orthorhombic Ba1 In4 Te7 (Pmn2_1) by G0W0 with the Wannier-Mott model (from r2SCAN) (remark: with the binding by the Wannier-Mott model) => calculated optical gap E_opt from G_0W_0 plus the Bethe-Salpeter equation 2.21 eV, lowest direct exciton energy (G0W0+BSE) 2.21 eV
B-type Y2O3 by G0W0 with the Bethe-Salpeter equation (from r2SCAN) (remark: estimated for the indirect exciton, with the direct one at 5.71 eV) => calculated optical gap E_opt from G_0W_0 plus the Bethe-Salpeter equation 5.50 eV; vs measured: Y2O3 (cubic, Ia-3): band gap 5.6 eV
B20 RuGe (P213) by G0W0 with the Wannier-Mott model (from r2SCAN) (remark: estimated for the indirect exciton, with the direct one at 0.40 eV, and with the binding by the Wannier-Mott model) => calculated optical gap E_opt from G_0W_0 plus the Bethe-Salpeter equation 0.28 eV; vs measured: band gap 0.15 eV (B20 cubic, ceramic, electrical resistivity)